PET-OMat-S (machine-learned potential) gives RuSi2 in I4/mmm, No. 139 an atomic volume of 13 Å^3/atom.
r2SCAN predicts that wurtzite InSb (ε_biax = +2% in the (0001) plane) has an out-of-plane strain ε⊥ for the (0001) orientation of -0.906 %.
SevenNet-0 (machine-learned potential) predicts that KYCu2O4 in Amm2 has a formation enthalpy of -1.5 eV/atom.
HSE06@PBE gives HgPNI2 in Amm2, No. 38 a calculated VBM–CBM gap of 1.9 eV.
EAM (force field) gives CuNi7 in Fm-3m, No. 225 an atomic volume of 11 Å^3/atom.
PBE gives Li8ZrO6 in R-3 a crystal density of 2.957 g cm⁻³, a mean nearest-neighbor separation of 1.944 Å, a lattice constant a of 5.508 Å, a lattice constant c of 15.57 Å and a mean distance between the zirconium site and the 6 closest atoms of 2.132 Å. Measurements on Li8ZrO6 (R-3) find a density of 2.99 g/cm³.
r2SCAN gives FeCo3Pd2 in P3m1, No. 156 a magnetic moment per atom of 1.5 Bohr magnetons per atom.
MACE-MPA-0 (machine-learned potential) predicts that BaPbZr2O6 in Amm2, No. 38 has a formation enthalpy of -3.0 eV/atom.
GLLB-SC predicts that Ga5AlP6 in C222, No. 21 (+2.4% biaxial strain in (001), no Poisson relaxation) has an electron effective mass m* of 0.33 m₀.
LDA gives Y2O2Se in I4/mmm, No. 139 (keeping the Sc2O2Se lattice) a calculated Eg (direct) of 2.356 eV.
revPBE+D3(BJ) gives LiAlCl4 in P-4m2, No. 115 an atomic volume of 19 Å^3/atom. As measured, LiAlCl4 (P21/c) has a volume of 24.63 Å³/atom (diffraction).
WC predicts that Ba2CaWO6 in I4/m, No. 87 (ε_biax = +2.4% in the (110) plane) has an electron effective mass m* of 0.86 m₀.
PET-MAD-S 1.6 (machine-learned potential) predicts that InGaAlN3 in P3m1, No. 156 has a min. optical phonon freq. at Γ (imag. as negative) of 92.25 1/cm.
PBE gives Hf3GeO8 in P2/m, No. 10 (at p = 3 GPa) an electron effective mass m* of 0.54 m₀.
PBE predicts that cubic NbN (remark: doubtful: it includes the strain energy of another functional's geometry) has a formation enthalpy of -1.0 eV/atom. Experimentally, NbN (phase not stated) has a formation enthalpy of -56.2 kcal/mol, or -1.22 eV/atom (298 K).
MACE-MPA-0 (machine-learned potential) predicts that Bi2RuFeO6 in R3, No. 146 (+3.6% uniaxial strain parallel to [0001]) has an atomic volume of 13 Å^3/atom.
PBEsol gives PtHf3C3Sn in P3m1, No. 156 (at p = 6 GPa) an atomic volume of 17 Å^3/atom.
SevenNet-0 (machine-learned potential) gives SnSi3O8 in C2, No. 5 (-1.5% uniaxial strain parallel to [010]) an atomic volume of 16 Å^3/atom.
SevenNet-0 (machine-learned potential) predicts that ZrGe2Si3N8 in C2, No. 5 has a G_VRH of 73.18 GPa, an E_VRH of 190.9 GPa, a ν (Hill average) of 0.304, a polycrystalline P-wave velocity of 7.571 km/s, a polycrystalline transverse sound velocity of 4.014 km/s and a Debye temperature from elastic wave velocities of 595.1 K.
PBEsol gives a freestanding sheet of Ga4TeSeS2 (+1% equibiaxial in-plane strain) an electron effective mass m* of 0.19 m₀.
r2SCAN gives Zr3Tl in Pm-3n, No. 223 (remark: without LO-TO splitting) a highest optical phonon frequency at Γ of 251 1/cm.
PBE predicts that IrCo5 in Amm2, No. 38 (at p = 6 GPa) has a longest Ir–neighbour distance in the first coordination sphere of 2.572 Å and a volumetric strain of -2.563 %.
PBEsol predicts that W3MoSi8 in C2/m, No. 12 (-1.5% uniaxial strain parallel to [100]) has a near-Fermi-level density of states (DOS, window half-width ≈ 0.4 eV) of 0.123 states/eV per atom, a strain energy per atom of 4.352 meV per atom and a σ_uniaxial (tensile > 0) of -6.939 GPa.
rev-vdW-DF2 predicts that MnSnCl6 in R3, No. 146 (+3% biaxial strain in (0001), no Poisson relaxation) has a largest local spin magnetic moment μ_spin of 4.411 μ_B, a strain energy per atom of 6.589 meV per atom and an average in-plane stress (σxx + σyy)/2 (tensile > 0) of 1.571 GPa.